1. SnSiS2Se2 (P1, triclinic): rev-vdW-DF2 volume per atom 22.3 Å^3/atom
2. NaSi3Ge3 (Cmc2_1, orthorhombic): DFT (LDA) volume per atom 19.8 Å^3/atom
3. WIr3 (Pm-3m, cubic): MACE-MPA-0 (machine-learned potential) volume per atom 14.7 Å^3/atom [lab value: WIr3 (P63/mmc): volume = 14.35 Å³/atom (diffraction)]
4. ordered ScAs0.5Sb0.5 (C2/m, monoclinic): MACE-MPA-0 (machine-learned potential) volume per atom 23.0 Å^3/atom
5. chalcopyrite AgGaTe2: MACE-MPA-0 (machine-learned potential) volume per atom 31.8 Å^3/atom [lab value: volume = 29.51 Å³/atom (diffraction)]
6. CsKMgSnS4 (I222, orthorhombic): DFT-HSE06 volume per atom 28.3 Å^3/atom
7. Ca2ScSbO6 (P2_1/c, monoclinic): r²SCAN+D3(BJ)-ATM volume per atom 12.1 Å^3/atom
8. RbCdSbBr5Cl (P1, triclinic): optPBE-vdW (remark: doubtful: it relaxed to a cell whose proportions differ from the given one's by over 8%) volume per atom 36.2 Å^3/atom
9. Mg2ZnHgSe2Te2 (Amm2, orthorhombic): DFT-HSE06 volume per atom 29.4 Å^3/atom
10. LaTi2B2 (Fmmm, orthorhombic): DFT-PBEsol volume per atom 16.2 Å^3/atom
11. ordered Hg0.4Zn0.6Te (R3m, rhombohedral): DFT-HSE06 volume per atom 31.5 Å^3/atom
12. In3Sn (I4/mmm, tetragonal): MACE-MPA-0 (machine-learned potential) (remark: doubtful: it relaxed to a cell whose proportions differ from the given one's by over 8%) volume per atom 27.3 Å^3/atom
13. IrRhZnGa (F-43m, cubic): DFT-r2SCAN volume per atom 13.5 Å^3/atom
14. BaCdCu4O6 (C2/m): DFT-r2SCAN volume per atom 13.4 Å^3/atom
15. Mg3MnSn2Br18 (P-1, triclinic): DFT-r2SCAN volume per atom 28.0 Å^3/atom
16. Rb2TeBrCl3I2 (Cm, monoclinic): DFT-r2SCAN volume per atom 37.0 Å^3/atom